[SCAN] monoclinic InGaO3 (C2/m), (100) surface, 19.0 Å film: ionization potential = 7.02 eV
[r2SCAN+rVV10] MnFeCoNi (Pmm2), (110) surface, 4.0 Å film: magnetic moment = 2.35 μB/atom
[PBE] InN₃ScY (No. 44), Ge_In defect, 1-in-5 replacement (remark: doubtful): net spin moment of the cell = 0.498 μB, largest spin moment on one atom = 0.066 μB
[LDA] NiSi₂Ti (No. 123), V_Si⁰ defect (site 2 of 2), relative to the pure elements, supercell of 32 atoms (remark: doubtful: it includes the strain energy of another functional's geometry): formation energy = -0.85 eV
[r2SCAN] H4CdZnO4 (P2/m), sheet, 2 layers: calculated band gap = 2.74 eV
[PBE] As₂Ga₃Sb (No. 156), V_Sb⁰ defect, 24 atoms per supercell (remark: doubtful): net spin moment of the cell = 0.444 μB, largest spin moment on one atom = 0.049 μB
[r2SCAN+D3(BJ)] AuI₄Li (No. 14), two-dimensional structure, number of layers: 1: electron affinity = 5.40 eV
[LDA] Mg₄Se₃Te (No. 8), (010) face, 10.8 Å thick film: calculated smallest direct gap = 2.568 eV
[PET-OMat-S+D3(BJ) (machine-learned potential)] aphthitalite (K₃NaO₈S₂), Sr_K defect (20-fold site), 1-in-9 replacement: substitution energy = -1.50 eV
[LDA] In₃Lu (No. 221), (111) face, 5.2 Å thick film: surface energy = 0.96 J/m2
[PBE+D3(BJ)] HfPtSe₃Te (No. 156), Ti_Hf defect, 1-in-4 replacement: lattice constant a = 3.777 Å, lattice constant c = 11.25 Å, mean distance from the doped site to its 6 nearest neighbours = 2.619 Å, change in volume per atom = -2.106 %
[PBE+D3(BJ)] GaSe₃Y (No. 156), two-dimensional structure, number of layers: 1: mean distance to the nearest neighbour = 2.532 Å, height between the outermost atoms = 6.615 Å, lattice constant a = 4.003 Å
[PBEsol] Ca₂Mn₃O₈ (No. 12) (remark: not the ground state): lattice constant a = 10.95 Å, lattice constant b = 5.803 Å, lattice constant c = 4.916 Å, density = 4.210 g/cm³, mean distance to the nearest neighbour = 1.932 Å, β of the conventional cell = 109.6 ° [experimental value: a = 11.023, b = 5.846, c = 4.943 Å (300 K, neutron powder diffraction, on the paper's own axes)]
[PBEsol] Ag₂BaHfO₄ (No. 12): calculated smallest direct gap = 2.277 eV
[PBEsol] AlNiRuTa (No. 99), (110) face, 4.2 Å thick film: surface energy = 2.11 J/m2
[TASK] AlTaO4 (I41md), Nb substituting for Ta, 1 in 6: calculated widest gap near the Fermi level = 3.572 eV, calculated gap between filled and empty levels = 3.572 eV